orthorhombic Y-Nb-V-Sn compound YNb<sub>5</sub>VSn<sub>6</sub> in Cmm2, #35; r²SCAN; mean distance from V to its 10 nearest neighbours 2.882 Å
trigonal strontium indium aluminum antimonide (SrInAl<sub>2</sub>Sb) in P3m1, #156, (11-20) surface, d<sub>slab</sub> = 6.8 Å; GGA-PBE (remark: doubtful: it includes the strain energy of another functional's geometry); surface energy 0.4 J/m²
RuNiAl2 in P4/mmm, neutral Ni-on-Al antisite, 32-atom cell; GGA-PBEsol; mean outward shift of the defect site's first shell of neighbours -0.015 Å; largest shift of a host atom 0.076 Å
rhombohedral lithium niobium sulfide (LiNbS<sub>3</sub>) in R3c, #161; SevenNet-l3i5 (machine-learned potential) (remark: without LO-TO splitting); highest zone-center phonon frequency 433 cm⁻¹
aluminum indium gallium selenide (Al<sub>3</sub>In<sub>2</sub>GaSe<sub>6</sub>), ultrathin sheet; MS2 (remark: doubtful); electron affinity 3.7 eV
orthorhombic cobalt nickel boride (CoNiB<sub>2</sub>) in Pmn2<sub>1</sub>, #31, (100) surface, d<sub>slab</sub> = 4.5 Å; GGA-PBEsol; calculated band gap 0.0 eV
cubic Be-Ni compound BeNi(110) in Pm-3m, #221, d<sub>slab</sub> = 9.1 Å; r²SCAN; work function 5.2 eV
rhombohedral C<sub>3</sub>Si<sub>5</sub> in R3m, #160; MEAM (force field) (remark: doubtful: it relaxed to a cell whose proportions differ from the given one's by over 8%); volume 13 Å³ per atom
trigonal LiFeSSe in P3m1, #156; GGA-PBE; density of states within about 0.4 eV of the Fermi level 0.815 states/eV per atom
rhombohedral BP in R3m, #160, O at the P position (OP), substitution level 1/25; PBE0; net spin moment of the cell 1 μB; largest spin moment on one atom 0.062 μB
rhombohedral WS<sub>2</sub>, ultrathin sheet, thickness 1 layer; PBE0; calculated band gap 3.0 eV [expt.: WS2 (R3m): optical gap = 2.0 eV (nanostructure, 1 layer, 295 K, photoluminescence)]
rhombohedral InGaSSe in R3m, #160, Pb at the In position (PbIn), substitution level 1/7; PBEsol+D3(BJ) (remark: doubtful: it includes the strain energy of another functional's geometry); substitution energy 1.6 eV
rhombohedral CdZnSeTe(11-20) in R3m, #160, d<sub>slab</sub> = 4.3 Å; GGA-PBEsol; electron affinity 3.5 eV
rhombohedral barium nitride (Ba<sub>2</sub>N) in R-3m, #166, (11-20) surface, d<sub>slab</sub> = 11.8 Å; GGA-PBEsol; surface energy 0.3 J/m²
epsilon-InSe in P-6m2; PBE+D3(BJ); volume 29 Å³ per atom
tetragonal Ga<sub>4</sub>NP<sub>3</sub> in P-4m2, #115, neutral P self-interstitial (P<sub>i</sub>), 32-atom supercell, referenced to the pure elements; LDA (remark: doubtful: it includes the strain energy of another functional's geometry); formation energy 1.4 eV
YZrPt2 in Amm2; GGA-PBEsol; calculated band gap 0.0 eV
trigonal indium gallium aluminum arsenide (InGaAlAs<sub>3</sub>) in P3m1, #156, (11-20) surface, d<sub>slab</sub> = 8.2 Å; PBE+D3(BJ) (remark: doubtful: it includes the strain energy of another functional's geometry); surface energy 0.7 J/m²
orthorhombic AuP<sub>2</sub>I in Pmma, #51; r²SCAN; calculated band gap 0.0 eV
cubic SrF<sub>2</sub>(110), d<sub>slab</sub> = 10.4 Å; HSE06@PBE; calculated band gap 7.4 eV
rhombohedral BiI<sub>3</sub> in R-3, #148, ultrathin sheet, 2-layer; r²SCAN+rVV10; electron affinity 3.9 eV
trigonal Si<sub>2</sub>CGe in P3m1, #156, neutral Ge-on-C antisite defect (GeC) (site 2 of 2), 32-atom supercell, referenced to the pure elements; GGA-PBEsol; formation energy 0.1 eV
monoclinic In<sub>6</sub>Te<sub>2</sub>Se<sub>3</sub>S in Cm, #8; revPBE+D3(BJ); hole mass (harmonic mean over directions) 0.170 m_e
monoclinic In<sub>2</sub>Ga<sub>3</sub>P<sub>3</sub>As<sub>2</sub> in Cm, #8, neutral In-on-Ga antisite defect (InGa) (next to 1 As and 3 P), 30-atom supercell, referenced to the pure elements; LDA; formation energy 0.3 eV
monoclinic HfPtS<sub>2</sub>Se<sub>2</sub> in Pm, #6, P at the Se position (PSe) (next to 2 Hf and 1 Pt), substitution level 1/8; r²SCAN+D3(BJ); lattice constant a 5.938 Å; lattice constant b 3.611 Å; lattice constant c 6.043 Å; mean distance from the doped site to its 3 nearest neighbours 2.567 Å; change in volume per atom -0.995 %
nickeline (NiAs) in P63/mmc, (10-10) surface, 15.6 Å film; MACE-MPA-0 (machine-learned potential); surface energy 0.8 J/m²
HgTe in F-43m; GGA-PBEsol; volume 35 Å³ per atom [expt.: volume = 33.85 Å³/atom (diffraction)]
cubic Pt-Ga compound PtGa in P2<sub>1</sub>3, #198, Cd at the Ga position (CdGa), substitution level 1/16; GGA-PBE; lattice constant a 4.994 Å; mean distance from the doped site to its 7 nearest neighbours 2.796 Å; change in volume per atom 1.296 %
tetragonal gadolinium copper arsenide (GdCuAs<sub>2</sub>) in P4/nmm, #129, (100) surface, d<sub>slab</sub> = 3.9 Å; GGA-PBE (remark: doubtful); density of states within about 0.2 eV of the Fermi level 0.441 states/eV per atom; spin polarisation near the Fermi level -38.39 %
hexagonal Lu-Al compound LuAl<sub>3</sub> in P6<sub>3</sub>/mmc, #194, Cd at the Al position (CdAl), substitution level 1/18; PET-OMat-S (machine-learned potential); substitution energy 0.4 eV
tetragonal zirconium nickel arsenide (ZrNi<sub>4</sub>As<sub>2</sub>) in P4<sub>2</sub>/mnm, #136, (001) surface, d<sub>slab</sub> = 3.7 Å; GGA-PBEsol; surface energy 1.8 J/m²
rhombohedral SbScSeTe<sub>2</sub> in R3m, #160, ultrathin sheet, thickness 1 layer; LDA; calculated smallest direct gap 0.994 eV